Measurements on Si3N4 (P63/m) find a formation enthalpy of -828 kJ/mol (powder, 298.15 K, fluorine combustion calorimetry). PET-MAD-S 1.6 (machine-learned potential) predicts that beta-silicon nitride (space group No. 176) (started as P63) has a formation energy of -1.3 eV/atom.
DFT (PBE) predicts that a two-dimensional crystal of SiSSe (on the lattice of GeSSe) has a mean distance to the nearest neighbour of 2.436 Å, a height between the outermost atoms of 2.698 Å and a mean distance from the Si site to its 6 nearest neighbours of 2.450 Å.
DFT (LDA) predicts that Ti₆CN₅ (space group No. 10) (+3.38% shear strain between [010] and [100]) has a density of states within about 0.4 eV of the Fermi level of 0.375 states/eV per atom.
hybrid DFT (HSE06) gives SbB₂N₃ (space group No. 12) a calculated smallest direct gap of 1.204 eV.
PET-MAD-S 1.6 (machine-learned potential) gives InAl₅N₆ (space group No. 8) a volume of 11 Å³/atom.
DFT (PBE) predicts that Ge₂SiN₄ (space group No. 122) (+2% biaxial strain in the (001) plane) has an energy relative to the unstrained cell of 7.722 meV/atom and a mean in-plane stress, positive in tension of 5.692 GPa.
In experiments on LiNbO3 (R3c), the smallest direct gap is 4.3 eV (single crystal, 298 K, direct transition). B3LYP gives lithium niobate (LiNbO₃) (space group No. 99) a calculated smallest direct gap of 4.454 eV.
DFT (PBE) predicts that Ti₂TaNbN₄ (space group No. 10) (at 4 GPa) has a longest distance from Nb to its first shell of neighbours of 2.202 Å and a change in volume of -1.306 %.